{"compound": "TiNiSb (titanium nickel antimonide)", "space_group": "F-43m", "method": "BLYP", "computed energy gap [eV]": 0.00}
{"compound": "HfB2O5", "space_group": "P21/c", "method": "optB88-vdW", "computed energy gap [eV]": 4.39}
{"compound": "monoclinic potassium lutetium tungstate", "method": "MS2", "computed energy gap [eV]": 3.77}
{"compound": "cervantite (antimony tetroxide)", "method": "HSE06, corrected for spin-orbit coupling", "computed energy gap [eV]": 3.32, "experimental value": "band gap = 3.26 eV (powder, UV-vis absorption at room temperature)"}
{"compound": "wurtzite cadmium sulfide", "system": "after r2SCAN+rVV10 structural relaxation", "method": "HSE06", "computed energy gap [eV]": 2.23, "experimental value": "band gap = 2.42 eV"}
{"compound": "rock-salt SnTe", "space_group": "Fm-3m", "system": "on the r2SCAN structure", "method": "QSGW", "computed energy gap [eV]": 0.39, "experimental value": "band gap = 0.18 eV (NaCl type, at L)"}
{"compound": "cubic perovskite cesium tin chloride", "system": "after r2SCAN+rVV10 structural relaxation", "method": "B3LYP", "computed energy gap [eV]": 1.62, "experimental value": "band gap = 2.83 eV (cubic perovskite, powder, 300 K, UV-visible diffuse reflectance)"}
{"compound": "LiBO2", "space_group": "P21/c", "method": "r²SCAN", "computed energy gap [eV]": 6.26, "experimental value": "optical gap = 7.56 eV (vacuum-UV transmission cutoff)"}
{"compound": "BBi3O9Te", "space_group": "P6_3", "method": "PBE0", "computed energy gap [eV]": 4.82}
{"compound": "tetragonal zircon bismuth vanadate", "space_group": "I4_1/amd", "method": "optB88-vdW", "computed energy gap [eV]": 2.62}
{"compound": "P-phase sodium niobate", "space_group": "Pbcm", "system": "r2SCAN-optimized structure", "method": "G₀W₀@HSE06", "computed energy gap [eV]": 4.56, "experimental value": "optical gap = 3.5 eV (at an unstated temperature, by electron energy-loss spectroscopy, on a polycrystal)"}
{"compound": "B3 beryllium selenide", "method": "vdW-DF3-opt2", "computed energy gap [eV]": 2.60, "experimental value": "band gap = 4.3 eV (adamantine, 300 K)"}
{"compound": "chalcopyrite cadmium silicon phosphide", "system": "r2SCAN-optimized structure", "method": "QSGW", "computed energy gap [eV]": 2.43, "experimental value": "band gap = 2.2 eV"}
{"compound": "RbPb2Cl5 (rubidium lead chloride)", "space_group": "P2_1/c", "system": "after r2SCAN+rVV10 structural relaxation", "method": "DD-RSH-CAM with spin-orbit coupling", "computed energy gap [eV]": 5.06, "experimental value": "band gap = 4.83 eV (monoclinic)"}
{"compound": "Pb3BiV3O12 (lead bismuth vanadium oxide)", "space_group": "Cc", "system": "r2SCAN-optimized structure", "method": "CAM-B3LYP", "computed energy gap [eV]": 6.64}
{"compound": "Br2LaS2Sb", "space_group": "P2_1/c", "system": "after r2SCAN+rVV10 structural relaxation", "method": "G₀W₀@r2SCAN, plus r2SCAN's shift by spin-orbit coupling", "computed energy gap [eV]": 3.46}
{"compound": "B1 rubidium iodide", "method": "r2SCAN+rVV10", "computed energy gap [eV]": 4.43, "experimental value": "band gap = 6.1 eV (rocksalt)"}
{"compound": "mixed-valence perovskite AuCsI3", "system": "after r2SCAN+rVV10 structural relaxation", "method": "DD-RSH-CAM", "remark": "without spin–orbit coupling, which may invert its bands", "computed energy gap [eV]": 0.85, "experimental value": "optical gap = 1.31 eV (distorted perovskite, optical reflectivity)"}
{"compound": "CsTmZnTe3", "space_group": "Cmcm", "system": "on the r2SCAN+rVV10 structure", "method": "HSE06", "remark": "4f levels left out", "computed energy gap [eV]": 2.09}
{"compound": "Nb3Se5Cl7", "space_group": "P21/m", "system": "on the r2SCAN+rVV10 structure", "method": "DD-RSH-CAM with spin-orbit coupling", "computed energy gap [eV]": 2.69, "experimental value": "band gap = 1.49 eV (monoclinic, 300 K)"}
{"compound": "K2CuNbS4 (potassium copper niobium sulfide)", "space_group": "Fddd", "system": "after r2SCAN+rVV10 structural relaxation", "method": "r2SCAN+DMFT at 600 K with a fixed double counting, paramagnetic", "computed energy gap [eV]": 2.20}
{"compound": "ordoñezite (zinc antimonate)", "system": "r2SCAN-optimized structure", "method": "G₀W₀@r2SCAN", "computed energy gap [eV]": 3.25, "experimental value": "optical gap = 3.38 eV (the weak onset of a forbidden direct transition, at an unstated temperature, from a Tauc plot, on a single crystal)"}
{"compound": "As2Cd4I3", "space_group": "Pa-3", "method": "BLYP", "computed energy gap [eV]": 0.83}
{"compound": "β-NaFeO2-type lithium thiogallate", "system": "r2SCAN-optimized structure", "method": "DD-r2SCANH with spin-orbit coupling", "computed energy gap [eV]": 5.05, "experimental value": "band gap = 4.15 eV"}